DFT results

CuIn5S8 [F-43m] by DFT-HSE06 -> computed least direct gap 1.17 eV, computed band gap with spin-orbit coupling 1.08 eV [experiment: CuIn5S8 (alloy, Fd-3m): smallest direct gap 1.62 eV (300 K, photoresponse edge of a surface barrier), band gap 1.5 eV (optical gap)]
RbZnPO4 (rubidium zinc phosphate) [P21] by DFT-HSE06 -> computed least direct gap 5.69 eV
KLiF2 [P4/nmm] by DFT-HSE06 -> computed least direct gap 9.28 eV
TiTaSbO6 [P-1] by DFT-HSE06 -> computed least direct gap 3.78 eV, computed band gap with spin-orbit coupling 3.69 eV